PBE+D3(BJ) run on 3R-MoS2 in R3m, -1% uniaxial strain along [0001] finished: E_strained − E_unstrained = 0.453 meV atom⁻¹, uniaxial stress (+ tensile, − compressive) = -0.603 GPa
PBEsol run on tetragonal Mn2NiGaN in P4/mmm, +5.4% shear strain between [001] and [100] finished: average distance from each atom to its closest neighbor = 2.016 Å, shortest N–neighbor distance in the first coordination shell = 1.857 Å, longest N bond length in the first coordination shell = 1.914 Å
AM05 run on tetragonal CsPbI3 in I4/mcm, +3.6% uniaxial strain along [100] finished: atomic volume = 49.4 Å3/atom [observed: unstrained CsPbI3 (Pnma): volume = 44.39 Å³/atom (293 K, diffraction)]
GFN1-xTB (tight binding) run on GeSi3 in Cm, +1% uniaxial strain along [001] finished: atomic volume = 24.4 Å3/atom